First-principles data

When C4H6N6O3 (C2/c) (+1.2% biaxial strain in the (001) plane) is calculated with rVV10, the volume is 9.6 Å³ per atom. In the lab, unstrained C4H6N6O3 (C2/c) shows a volume of 9.76 Å³/atom (100 K, diffraction).
We ran hybrid DFT (HSE06) on cubic yttrium sesquioxide and found that its computed band gap is 5.66 eV. In experiments on Y2O3 (Ia-3), the band gap is 5.6 eV (approximate).
When AgBaCu<sub>2</sub> (R-3m) is calculated with hybrid DFT (HSE06), the volume is 24.4 Å³ per atom.
When AgIrS<sub>2</sub> (P-3m1) (using the NaIrS<sub>2</sub> cell parameters) is calculated with DFT (r2SCAN), the computed E<sub>g</sub> (direct) is 0.886 eV.
When Pt16ZrBi (C2/m) is calculated with DFT (LDA) (remark: doubtful: it includes the strain energy of another functional's geometry), the heat of formation is -0.25 eV/atom.
We ran DFT (LDA) on FeSn2C6P6 (P-31m) (remark: doubtful: the gap is so narrow that the bands may be inverted) and found that its conduction-band effective mass is 0.29 m₀.
We ran DFT (PBEsol) on Cu<sub>4</sub>Zn<sub>5</sub> (I4/mmm) (under biaxial strain of +1% in the (001) plane) and found that its mean density of states in a window of roughly ±0.2 eV centred on E<sub>F</sub> is 0.216 states/eV per atom and its mean in-plane stress (negative in compression) is 0.692 GPa.
We ran DFT (PBEsol) on Co<sub>3</sub>CuPt (R3m) (at 2.5 GPa) and found that its volume is 11.7 Å³ per atom.
When CuLaPb (P6<sub>3</sub>mc) (using the DyCuPb cell parameters) is calculated with OFR2, the mean density of states in a window of roughly ±0.2 eV centred on E<sub>F</sub> is 0.164 states/eV per atom.
When CCr<sub>3</sub>HfN<sub>3</sub> (P4/mmm) is calculated with PET-OMat-S (machine-learned potential), the second-order elastic constant C<sub>44</sub> is 99.35 GPa, the ν<sub>H</sub> is 0.270, the aggregate compressional wave velocity V<sub>P</sub> is 6.802 km/s, the S-wave velocity of the polycrystalline material is 3.820 km/s and the θ<sub>D</sub>^el is 588.7 K.
When Ga<sub>2</sub>Ni (P4/mmm) is calculated with DFT (r2SCAN), the heat of formation is -0.28 eV/atom.
We ran DFT (r2SCAN) on wolframite indium orthotantalate (P2/c) (sheared by +0.75% between the [100] and [010] axes) and found that its mean nearest-neighbor separation is 1.966 Å, its minimum first-shell distance around Ta is 1.895 Å and its distance from tantalum to the furthest atom in its first coordination sphere is 2.138 Å.